Simulation summary

formula & symmetry & system & observed & functional & calculated direct band gap [eV] \\
\hline
gamma-Ge3N4 & Fd-3m & at 6 GPa & - & r2SCAN & 2.770 \\
AlInP$_2$ & R3m & - & In0.5Al0.5P (zincblende random alloy, F-43m): smallest direct gap 2.6 eV (film, low-temperature optical absorption) & r2SCAN+rVV10 & 1.947 \\
AlGaIn2Sb4 & Pmm2, orthorhombic & - & - & HSE06@PBE & 0.720 \\
Sn$_4$S$_2$SeTe & Pm & under biaxial strain of -1% in the (100) plane & - & PBE0@PBE & 1.863 \\
Mo4SeS7 & Cm & +2.25% biaxial strain in the (001) plane, other dimensions held & - & LDA & 1.355 \\
LiAsO$_2$ & P4mm & using the LiSbO$_2$ cell parameters & - & HSE06@PBE & 2.766 \\
SnO & - & 2D form, uniaxial Δa/a$_0$ = +4.8%, with a the shortest lattice vector & - & HSEsol & 4.058 \\
AlBN$_2$ & P$\bar{6}$m2 & - & - & HSE06@PBE & 3.865 \\
AlAgO$_2$ & R3m & external pressure of 1.5 GPa & - & PBE & 1.645 \\
TiZrHf$_2$O$_8$ & Pmm2 & - & - & HSEsol & 3.833 \\
ZrSi3C4 & P3m1 & - & - & LDA & 0.475 \\
GeSi$_{11}$ & Pmm2 & +1% [010] uniaxial strain & - & HSE06 & 1.155 \\
Al$_2$PAs & P$\bar{4}$m2 & under biaxial strain of -1.2% in the (001) plane & - & PBE+D3 & 1.571 \\
SnSiC2 & P3m1 & -1.5% biaxial strain in the (0001) plane & - & PBEsol & 2.171 \\
SnSi$_7$ & P$\bar{4}$3m & - & - & SCAN & 0.425 \\
GaInO$_3$ & R$\bar{3}$ & under biaxial strain of -2.4% in the (0001) plane & unstrained GaInO3 (β-Ga2O3 type, C2/m): band gap 3.3 eV (approximate) & revPBE+D3(BJ) & 2.128 \\